Computed values

Calculations on O9S3 (R3m, #160) with HSE06 hybrid DFT yield a computed minimum direct band gap of 7.58 eV.

With RPBE, we obtain for the (010) surface of IrPt3Si2 (Pmn21) a ΔE_O (RPBE) of 0.73 eV.

Calculations on Hg2Rh3Sc2 (I4/mmm, #139) with r2SCAN meta-GGA yield a ΔH_f of -0.6 eV per atom.

Calculations on the (10-2) face of Gd4Hf2NiO12 (P1, #1) with r2SCAN meta-GGA yield an adsorption energy of atomic hydrogen on a surface anion of -2.29 eV.

With G0W0 from r2SCAN (with r2SCAN's spin-orbit coupling added), we obtain for CdS (Cmmm, #65) a computed minimum direct band gap (G0W0+SOC) of 1.64 eV and a computed G0W0+SOC direct–fundamental gap difference of 0.52 eV.

Calculations on Ac2AsN (P2_1/m, #11) with G0W0 from r2SCAN (with r2SCAN's spin-orbit coupling added) yield a computed G0W0+SOC direct–fundamental gap difference of 0.00 eV.

With r2SCAN meta-GGA, we obtain for AgO13Ta3V2 (R-3c, #167) a computed minimum direct band gap of 2.55 eV.

With r2SCAN+U, we obtain for Ba2Cu2La2O15SrTi3 (Pma2, #28) a largest atomic magnetic moment of 0.69 μ_B, a μ_0M_s of 0.00 T and an energetic preference for ferromagnetism over the lowest-lying alternative ordering of -59 meV per magnetic atom.

With r2SCAN meta-GGA, we obtain for C2Hf5N8Sc5 (Cmmm, #65) a mean atomic volume of 12 Å^3/atom.

Calculations on Ca3CoNaO6 (C2, #5) with r2SCAN meta-GGA (remark: the magnetic order is undecided) yield a magnetic moment of 0.2 μB per atom.

Calculations on the (10-17) face of B4C2Ti3 (R-3m, #166) with r2SCAN meta-GGA yield an electron work function of 4.6 eV.

Calculations on OsTe2 (Pa-3) with r2SCAN+rVV10 yield a density ρ of 11.19 g cm⁻³, a cohesive energy (E_coh) of 4.68 eV per atom and a density of states at the Fermi level of 0.019 per eV per atom.

Calculations on the (111) face of As7CIn7S32Sn (P1, #1) with r2SCAN+rVV10 yield a surface energy σ of 0.5 J/m².

Experiment gives O5Ta2 (Pmmm) a volume of 12.73 Å³/atom (diffraction). Calculations on O5Ta2 (Immm, #71) with HSE06 hybrid DFT yield a mean atomic volume of 20 Å^3/atom.

Calculations on Ag8CuGa7Mg15S32Ti (P1, #1) with r2SCANh yield a computed bandgap energy of 1.9 eV.

With r2SCAN meta-GGA, we obtain for the (301) surface of Mo2FeB2 (P4/mbm) a surface energy σ of 3.2 J/m².

Calculations on the (103) face of Cl4Li2Mg (Imma, #74) with r2SCAN+rVV10 (remark: perhaps lowered by a distortion) yield a surface energy σ of 0.4 J/m².

With HSE06 hybrid DFT, we obtain for CdO3Pt (R-3, #148) a computed minimum direct band gap of 3.00 eV.

Calculations on C5N15Si4Zr16 (P3m1, #156) with r2SCAN meta-GGA yield a G of 176 GPa and a Young's modulus (Y) of 426 GPa.

Calculations on Sc2Se2Te (Fdd2, #43) with r2SCAN+rVV10 yield a bulk modulus K of 50 GPa.

Calculations on the (10-1) face of GaTe4Y5 (C2/c, #15) with r2SCAN meta-GGA (remark: on (10−1), N next to Y, H to Ga and Y) yield a r2SCAN NH3* dissociation barrier of 0.95 eV, a NH3 dissociated-state energy with the fragments next to each other (r2SCAN meta-GGA) of -1.16 eV and a r2SCAN TS energy for NH3 dissociation relative to the gas-phase molecule and clean surface of -0.12 eV.

When C (Fd-3m) is measured, the shear modulus is 534.3 GPa (diamond, Brillouin scattering) and the Young's modulus is 1180 GPa (diamond). Calculations on C (Fd-3m, #227) with r2SCAN meta-GGA yield a G of 548 GPa and a Young's modulus (Y) of 1171 GPa.

Calculations on C2I2O2Os (Cc, #9) with r2SCAN+rVV10 yield a density ρ of 5.37 g cm⁻³ and a cohesive energy (E_coh) of 5.18 eV per atom.

With DFT (PBEsol), we obtain for OZr3 (P321, #150) a density ρ of 6.88 g cm⁻³, a formation energy with respect to competing phases of 86 meV per atom and a density of states at the Fermi level of 0.52 per eV per atom.

With r2SCAN meta-GGA, we obtain for Cr5Se8 (C2/m, #12) a G of 27 GPa and a Young's modulus (Y) of 66 GPa.

Calculations on La8Pd9Se12 (I-42d, #122) with r2SCAN meta-GGA yield a mean atomic volume of 23 Å^3/atom.

Calculations on the (111) surface of Pd6Zn2B (Fm-3m) (slab: large) with the study of adsorption in BEEF-vdW (on RPBE's structures) yield a BEEF-vdW ensemble uncertainty in the C adsorption energy of 0.45 eV, a σ(E_ads) of CH3 from the BEEF-vdW ensemble of 0.16 eV and a σ_BEEF-vdW(ΔE_ads(C) − ΔE_ads(CH3)) of 0.37 eV.

Calculations on IIn (Cmcm, #63) with r2SCAN+rVV10 yield a G of 11 GPa and a Young's modulus (Y) of 27 GPa.

With r2SCAN+U, we obtain for Cr2HgO7 (P2_1, #4) a ΔH_f of -1.3 eV per atom.

Experiment gives AlHO2 (phase not stated) a density of 3.01 g/cm³. With r2SCAN meta-GGA, we obtain for boehmite (AlHO2) (Cmc2_1, #36) a density ρ of 3.11 g cm⁻³, a formation energy with respect to competing phases of 6 meV per atom and a cohesive energy (E_coh) of 5.39 eV per atom.

Calculations on the (102) face of B2BeSi (I4_1/amd, #141) with r2SCAN meta-GGA yield a surface energy σ of 1.5 J/m².

With r2SCAN meta-GGA, we obtain for the (100) face of La2O32Sr29 (I4/mmm, #139) a surface energy σ of 0.6 J/m².